Simulation summary

formula & space group & system & method & remark & result & lab value \\
\hline
YScAlN$_{3}$ & P3m1, No. 156 & - & mBJ & - & calculated min. direct gap 2.373 eV & - \\
WMo6 & Fmmm & -3% biaxial strain in the (010) plane & EAM (force field) & - & ΔE vs. the undeformed cell 45.31 meV atom⁻¹; average in-plane normal stress (+ tensile, − compressive) -16.21 GPa & - \\
In3P2Sb & I-4m2 & - & WC & - & minimum optical phonon frequency ω$_{min}$ at the Γ point (imaginary modes negative) 41.75 cm⁻¹ & - \\
ZnGePAs & I2$_{1}$2$_{1}$2$_{1}$, No. 24 & +2% uniaxial strain along [010] & HSE06@PBE & - & calculated min. direct gap 1.199 eV & - \\
wurtzite GeC & - & at 4.5 GPa & PET-OMAD-S (machine-learned potential) & - & atomic volume 11.6 Å³ per atom & - \\
Ti2Ga2SnGe & P4mm & -3.6% biaxial strain in the (001) plane, other dimensions held & MACE-MPA-0 (machine-learned potential) & - & ΔE vs. the undeformed cell 29.14 meV atom⁻¹; average in-plane normal stress (+ tensile, − compressive) -7.992 GPa & - \\
Ba$_{2}$ZrTiO$_{6}$ & P4/mmm, No. 123 & - & PBEsol & - & heat of formation -3.33 eV per atom & - \\
tetragonal spinel LiZnNbO$_{4}$ & - & +1.6% uniaxial strain along [001] & HSE06@PBE & - & calculated VBM–CBM gap 4.95 eV & - \\
Sc$_{2}$O$_{3}$ & Pbcn, No. 60 & - & MACE-MPA-0 (machine-learned potential) & - & atomic volume 11.5 Å³ per atom & Sc2O3 (Ia-3): volume = 11.96 Å³/atom (diffraction) \\
In$_{2}$AlN$_{3}$ & P$\bar{3}$m1, No. 164 & +2.4% uniaxial strain along [11-20] & GLLB-SC & - & conduction-band effective mass 0.15 m_e & - \\
CsCl-type KI & - & +0.8% biaxial strain in the (110) plane & rSCAN & doubtful & directional harmonic mean hole mass ⟨1/m$_{h}$*⟩⁻¹ 0.844 m_e & - \\
CdZnAsCl & R3m & at 1 GPa & PET-OMAD-S (machine-learned potential) & - & atomic volume 24.7 Å³ per atom & - \\
ZrGeO$_{4}$ & P2$_{1}$2$_{1}$2, No. 18 & - & SevenNet-0 (machine-learned potential) & - & minimum optical phonon frequency ω$_{min}$ at the Γ point (imaginary modes negative) 128.0 cm⁻¹ & - \\
Sr$_{2}$TiSnO$_{6}$ & P4/m, No. 83 & -1.5% biaxial strain in the (110) plane & rigid-ion Morse (force field) & doubtful & atomic volume 12.5 Å³ per atom & - \\
FeCoB$_{2}$ & Pmn2$_{1}$, No. 31 & -0.75% biaxial strain in the (001) plane & PBE & - & longest B–neighbour distance in the first coordination sphere 1.804 Å; perpendicular strain ε$_{⊥}$ along the (001) normal 0.646 % & - \\
wurtzite GaP & P6$_{3}$mc, No. 186 & - & SevenNet-l3i5+D3(BJ) (machine-learned potential) & without LO-TO splitting & ω$_{max}$(Γ) 346 cm⁻¹ & GaP (zinc blende, F-43m): highest zone-centre phonon = 367 cm⁻¹ (Raman spectroscopy) \\